Q: What does PET-OMAD-S (machine-learned potential) give for In2Ga2SeTe3 (space group Fmm2) (-1.2% biaxial strain in the (001) plane) (remark: without LO-TO splitting)?
A: The highest optical phonon frequency at Γ is 237 cm-1.

Q: What does SevenNet-0 (machine-learned potential) give for Ca2SnTiO6 (space group P4/mmm) (remark: without LO-TO splitting)?
A: The highest optical phonon frequency at Γ is 786 cm-1.

Task: estimate the SevenNet-l3i5 (machine-learned potential) result for Al3Ta3N8 (space group Pm) (remark: without LO-TO splitting).
Answer: highest optical phonon frequency at Γ 896 cm-1

Task: estimate the MACE-MPA-0 (machine-learned potential) result for CrTaNbC3 (space group P3m1) (remark: without LO-TO splitting).
Answer: highest optical phonon frequency at Γ 635 cm-1

Task: estimate the GFN1-xTB (tight binding) result for ZrSe2 (space group P-3m1) (remark: doubtful: it relaxed to a cell whose proportions differ from the given one's by over 8%; without LO-TO splitting).
Answer: highest optical phonon frequency at Γ 190 cm-1

As measured, unstrained TaP (non-centrosymmetric body-centred tetragonal (NbAs type), I41md) has a highest zone-centre phonon of 410.9 cm⁻¹ (single crystal, 300 K, polarized micro-Raman).
Task: estimate the PBE result for TaP (space group P-6m2) (-1.2% biaxial strain in the (0001) plane) (remark: without LO-TO splitting).
Answer: highest optical phonon frequency at Γ 360 cm-1

Task: estimate the PBEsol result for a nanosheet of ordered W0.5Mo0.5S2 (uniaxial Δa/a_0 = +1.6%, with a the shortest lattice vector) (remark: without LO-TO splitting).
Answer: highest optical phonon frequency at Γ 457 cm-1

Q: What does PBE give for Li2CdSiS4 (space group I-4) (remark: without LO-TO splitting)?
A: The highest optical phonon frequency at Γ is 488 cm-1.

In experiments on InN (F-43m), the highest zone-centre phonon is 457 cm⁻¹ (film, Raman scattering).
Task: estimate the GFN1-xTB (tight binding) result for InN (space group F-43m) (-1.5% biaxial strain in the (001) plane) (remark: without LO-TO splitting).
Answer: highest optical phonon frequency at Γ 431 cm-1

Task: estimate the PET-OMat-S (machine-learned potential) result for V2CoNiSi2 (space group R3m) (remark: without LO-TO splitting).
Answer: highest optical phonon frequency at Γ 368 cm-1

Q: What does PBEsol give for B1 HfN (remark: without LO-TO splitting)?
A: The highest optical phonon frequency at Γ is 509 cm-1.

Measurements on unstrained SnO2 (rutile, P42/mnm) find a highest zone-centre phonon of 776 cm⁻¹ (single crystal, B2g, Raman).
Q: What does PBEsol give for alpha-PbO2-type SnO2 (space group Pbcn) (-2% biaxial strain in the (010) plane) (remark: without LO-TO splitting)?
A: The highest optical phonon frequency at Γ is 731 cm-1.